Calculated properties

Formula & Symmetry & Case & Theory & Calculated smallest valence-to-conduction band gap at the same k-point [eV] & experiment \\
\hline
KPbF2Br & Cmcm & - & optB86b-vdW & 4.094 & - \\
Sc$_2$CSe & R3m & - & HSE06 & 1.515 & - \\
In$_2$Ga$_3$PSb$_4$(11$\bar{2}$0) surface & R3m & 6.5 Å thick & HSE12s+SOC & 0.801 & - \\
WMoS$_4$ & Cmm2 & 2D form, 1L & optB88-vdW & 1.759 & bulk Mo0.5W0.5S2 (alloy, 2H, P63/mmc): smallest direct gap 1.94 eV (80 K, reflectance spectroscopy) \\